Simulation summary

## Ga6AlP3As4 [Cm], Cd substituting for Ga (site 3 of 6), 1 in 18
SCAN+rVV10 results
remark: doubtful: it includes the strain energy of another functional's geometry
substitution energy: 1.3 eV

## Sr3Pd2Al9 [Immm, #71]
r²SCAN+D3(BJ)-ATM+SOC results
formation energy: -0.4 eV/atom

## ordered Li2S0.5Se0.5(101) surface [P4/mmm, #123], film thickness 16.7 Å
DFT-LDA results
calculated smallest direct gap: 3.099 eV

## IrRhAl6 [C2/m, #12]
SOGGA11 results
density of states within about 0.4 eV of the Fermi level: 0.213 states/eV per atom
energy of mixing from IrAl3 and RhAl3 in the P63/mmc structure: 2.361 meV/atom

## MnPt2Ni9(0001) surface [P-3m1, #164], film thickness 12.4 Å
GGA-PBEsol results
mean distance to the nearest neighbour: 2.486 Å
distance between the film's outermost nuclei: 10.31 Å
shortest distance between two atoms: 2.464 Å

## MgCN2, (11-20) slab, ~8 Å thick, outermost Mg replaced by Cd
EV93 results
ionization energy: 4.6 eV

## Co6Ni7Cu [P3m1, #156], Zn on the Co site (Zn_Co) (site 1 of 6), doped with 16.7% zinc
OFR2 results
density of states within about 0.4 eV of the Fermi level: 1.007 states/eV per atom
spin polarisation near the Fermi level: -57.28 %
net spin moment of the cell: 12.18 μB
largest spin moment on one atom: 1.791 μB

## Zr7Te [Fm-3m, #225], Cl on the Te site (Cl_Te), site fraction 1/4
DFT-LDA results
density of states within about 0.4 eV of the Fermi level: 1.244 states/eV per atom

## PbO2 [Pnma, #62]
MACE-MPA-0 (machine-learned potential) results
volume: 14 Å³/atom
lab value: PbO2 (P42/mnm): volume 13.88 Å³/atom (diffraction)

## ordered FeGa0.2Al0.8(110) surface [P4/mmm, #123], film thickness 8.1 Å
HISS results
density of states within about 0.2 eV of the Fermi level: 0.162 states/eV per atom
spin polarisation near the Fermi level: 13.20 %
largest spin moment on one atom: 2.935 μB

## AlB2-type ScB2 [P6/mmm], (10-11) surface, 8.5 Å film
HSE results
work function: 3.9 eV
lab value: ScB2 (P6/mmm): work function 2.8 eV (Richardson value, stabilized emission, thermionic emission)

## BaSbAs [P21/m]
r²SCAN results
lattice constant a: 4.684 Å
lattice constant b: 4.323 Å
lattice constant c: 9.932 Å

## Ba2CaRuO6(110) surface [Fm-3m, #225], film thickness 5.9 Å
r²SCAN results
remark: not the ground state
mean distance to the nearest neighbour: 2.094 Å
distance between the film's outermost nuclei: 5.005 Å
shortest distance between two atoms: 1.772 Å

## YIrSi3(100) surface [I4mm, #107], film thickness 4.2 Å
MS-PBEl results
remark: doubtful: it includes the strain energy of another functional's geometry
surface energy: 1.4 J/m2

## Tl2ReCl2Br4 [C2/m, #12]
HSE results
remark: not the ground state
calculated band gap: 2.3 eV

## ScBi3Se6 [P21/m, #11]
r²SCAN results
mean electron effective mass: 0.37 m_e

## Y2ScGaN4 [C2/m, #12], neutral Ga-on-Y antisite defect (Ga_Y), 32-atom supercell, referenced to the pure elements
GGA-PBEsol results
formation energy: 3.3 eV

## L12 TiIr3, Pd on the Ir site (Pd_Ir), site fraction 1/24
r²SCAN results
lattice constant a: 3.852 Å
mean distance from the doped site to its 12 nearest neighbours: 2.737 Å
change in volume per atom: 0.093 %

## Y6RuSb2 [P-62m, #189]
PET-MAD-S 1.6 (machine-learned potential) results
lowest optical phonon at the zone centre (negative if imaginary): 63.04 cm⁻¹

## ScGa3Al2N6 [P-4m2, #115], neutral N vacancy (V_N) (site 2 of 3), 48-atom supercell, referenced to the pure elements
HSE results
remark: doubtful: it includes the strain energy of another functional's geometry
formation energy: 5.0 eV

## Rb2MgFeH6 [P-3m1], neutral H vacancy, 60-atom cell
HSE results
calculated widest gap near the Fermi level: 1.883 eV
calculated gap between filled and empty levels: 1.883 eV
net spin moment of the cell: 1 μB
largest spin moment on one atom: 1.397 μB

## Ti4ZnAlC2 [Amm2]
MACE-MPA-0 (machine-learned potential) results
volume: 14 Å³/atom

## alpha2-Ti3Al, Ge on the Ti site (Ge_Ti), site fraction 1/18
HSE results
remark: doubtful: it includes the strain energy of another functional's geometry
substitution energy: -0.5 eV

## Ta4WCr [P4/mmm, #123], neutral Cr vacancy (V_Cr), periodic cell with 24 atoms
r²SCAN results
mean outward shift of the defect site's first shell of neighbours: -0.023 Å
largest shift of a host atom: 0.040 Å